Calculated properties

compound; space group; case; expt.; theory; remark; result
copper iron selenide (CuFeSe2); P3m1, no. 156; under biaxial strain of -1.5% in the (0001) plane; -; GGA-PBEsol; -; magnetic moment per atom 0.89 Bohr magnetons per atom
cryolite-type Na3YF6; P21/c; -; -; GGA-PBEsol; doubtful; harmonic average of the effective mass of holes over crystal directions 8.441 mₑ
tantalum arsenide (TaAs); I41md, no. 109; under biaxial strain of +3% in the (110) plane; -; r²SCAN; -; "total energy per atom referenced to zero strain 37.64 meV atom⁻¹; mean in-plane stress σ∥ (positive = tensile) 10.86 GPa"
Na2HgO2; I4/mmm, no. 139; (001) in-plane biaxial strain of +2.4%, no out-of-plane cell relaxation; -; GLLB-SC; -; calculated band gap 3.93 eV
B1 rubidium chloride; -; -; volume 35.63 Å³/atom (diffraction); GGA-PBEsol; -; volume 35.0 Å^3/atom
HfCl4; P2/c; -; volume 27.35 Å³/atom (diffraction); PET-OMat-S+D3(BJ) (machine-learned potential); -; volume 27.4 Å^3/atom
1T-tin diselenide; -; under biaxial strain of +2% in the (0001) plane; -; PBE+D3(BJ); -; "total energy per atom referenced to zero strain 6.432 meV atom⁻¹; mean in-plane stress σ∥ (positive = tensile) 2.001 GPa"
Sn5MgO6; P4mm; at 4 GPa; -; r²SCAN+D3(BJ); -; volume 15.6 Å^3/atom
tetrataenite (FeNi); -; -; -; EAM (force field); without LO-TO splitting; top zone-centre optical mode 297 cm^-1
BaTi2HfO6; R32, no. 155; under 9 GPa; -; GGA-PBEsol; -; volume 11.4 Å^3/atom
HfZrNb2O8; Pmm2, no. 25; -; -; GGA-PBEsol; doubtful; D(E) averaged from about 0.4 eV below to about 0.4 eV above EF 0.514 states/eV per atom
SnSi3Ge4; Amm2, no. 38; -; -; GGA-PBE; -; first-shell Ge bond distance (max.) 2.613 Å